Calculated properties

monoclinic Ni3IrSi4 (nickel iridium silicide) (space group #11); r2SCAN; energy of formation -0.55 eV per atom
NbRu2Pt (space group P4/mmm); r2SCAN+rVV10; energy of formation -0.44 eV per atom
orthorhombic Ba2AsS3I (space group #62); r2SCAN+rVV10; energy of formation -1.68 eV per atom
orthorhombic LaZn3Ge (lanthanum zinc germanide) (space group #63), (011) surface; r2SCAN; work function 3.76 eV
orthorhombic ZnHfN2 (zinc hafnium nitride) (space group #33), (010) surface, atoms: as cut; r2SCAN+rVV10; semilocal ionisation energy 4.69 eV; semilocal electron affinity 1.79 eV
Tb2FeCo3 (space group R-3m); r2SCAN; shear modulus 35 GPa; Young's modulus 96 GPa
tetragonal KLaZrO4 (potassium lanthanum zirconium oxide) (space group #129); r2SCAN+rVV10; net moment 0.00 μB per atom
orthorhombic NpGa4 intermetallic (space group #74); r2SCAN; energy of formation -0.38 eV per atom
monoclinic Ca3IrSn3 intermetallic (space group #12); r2SCAN; volume 26.7 Å³ per atom
ZnIn2SnO6 (space group R3); a search for surface states (r2SCAN) (remark: may differ on a face or cut of like energy; a learned potential puts a cut that couldn't be used 0.26 J/m² lower); theoretical part of the gap that surface states fill 0.85 eV; theoretical reach of filled surface states into the gap 0.85 eV
monoclinic Ir3Si5 (iridium silicide) (space group #14), Ga interstitial; the study of a defect (r2SCAN, against HSE06's band edges); defect's formation energy in mid-gap, under the growth that favours it 1.65 eV; interstitial's formation energy in mid-gap, from its element 1.65 eV
trigonal Co2Ga2Ge (cobalt gallium germanide) (space group #164); r2SCAN+rVV10; energy of formation -0.17 eV per atom
A15 Ta3Sn; r2SCAN; density 14.82 g/cm³; energy above competing phases 0 meV/atom; cohesive energy 6.87 eV/atom; states at Fermi level 1.21 per eV per atom
orthorhombic FeIr2 intermetallic (space group #71), O interstitial; r2SCAN; binding energy of one added O atom -0.42 eV; volume that one added O atom takes up 11.1 Å³; change of the cell's net moment with one O atom added 1.85 μB
Rb4AuS (space group R-3m), (0001) surface, sites: 1; the study of adsorption in the RPA (on RPBE's orbitals and r2SCAN+rVV10's structures); adsorption energy of CO in the RPA -0.04 eV
tetragonal Ta3Ru5B2 (tantalum ruthenium boride) (space group #127), (110) surface, slab: large; BEEF-vdW, on RPBE's structures; adsorption energy of CO by BEEF-vdW -3.59 eV
Pb7Sn24BTe32 (space group R3m); HSEsol; density 6.82 g/cm³; energy above competing phases 48 meV/atom
orthorhombic YVO3 (yttrium vanadium oxide) (space group #62); r2SCAN+U; shear modulus 94 GPa; Young's modulus 243 GPa
alpha-cadmium indium selenide; HSE06; theoretical band gap 1.82 eV [experiment: band gap = 1.55 eV (photocurrent spectral response in a photoelectrochemical cell)]
rhombohedral NaZr2S4 (sodium zirconium sulfide) (space group #166), neutral S vacancy; r2SCAN; change of the net moment by a vacancy 0.00 μB
Y3RhGa3 (space group Cmcm), (001) surface; RPBE (remark: on the second side of (001), next to Y); barrier to splitting gaseous N2 in RPBE 0.30 eV
trigonal La2Pt6Al intermetallic (space group #164); r2SCAN; net moment 0.00 μB per atom
Ni4Pb3Sn (space group Pmmn); r2SCAN; bulk modulus 107 GPa
rhombohedral CrHf3S8 (chromium hafnium sulfide) (space group #166); r2SCAN+rVV10 (remark: the magnetic order is undecided); net moment 0.00 μB per atom
orthorhombic YNiGa2 intermetallic (space group #63), (010) surface, spin polarization neglected; r2SCAN; surface energy 1.29 J/m²
pyrite iridium(IV) oxide; r2SCAN; shear modulus 159 GPa; Young's modulus 409 GPa
InHf4N3 (space group P63/mmc), neutral N vacancy; LDA; change of the net moment by a vacancy 0.00 μB
trigonal Hf3Se2 (hafnium selenide) (space group #164); r2SCAN (remark: the magnetic order is undecided); net moment 0.13 μB per atom
monoclinic ordered AgGaTe0.5Se1.5 (space group #5); the study of doping limits (r2SCAN+rVV10, against HSE06's band edges); n-type doping limit below the conduction-band bottom 0.45 eV; p-type doping limit above the valence-band top -0.04 eV; higher doping limit 0.45 eV
monoclinic Nb15IrC8 (niobium iridium carbide) (space group #8); PBEsol; volume 13.6 Å³ per atom
cubic La3YCu28O48 (lanthanum yttrium copper oxide) (space group #202); r2SCAN+U; energy of formation -0.98 eV per atom
monoclinic ordered Hg0.5Cd0.5Te0.5Se0.5 (space group #9); r2SCAN+rVV10; bulk modulus 47 GPa